Calculated properties

Experimentally, LiNZn (F-43m) has a band gap of 1.98 eV (photoacoustic spectroscopy). With revPBE+D3(BJ), we obtain for cubic LiNZn [P-43m] a calculated bandgap energy of 1.05 eV.
Calculations on orthorhombic EuRuSi [Pnma] with PBE+U yield a net magnetization of 2.35 Bohr magnetons per atom.